First-principles data

[DFT (PBE)] Mn2BiBr [P3m1]: mean electron effective mass = 0.36 electron masses
[DFT (PBE)] O3-sodium cobalt oxide, at a pressure of 20 GPa: change in volume = -10.67 %
[DFT (PBE)] ReO3-type tungsten trioxide, under uniaxial strain of -1.5% in the [110] direction: volume = 14 Å³ per atom [lab value: unstrained WO3 (P21/c): volume = 13.22 Å³/atom (diffraction)]
[MACE-MPA-0+D3(BJ) (machine-learned potential)] ordered Hf₀.₂₅Zr₀.₇₅O₂ [R3̄m], at a pressure of 2.5 GPa: volume = 11 Å³ per atom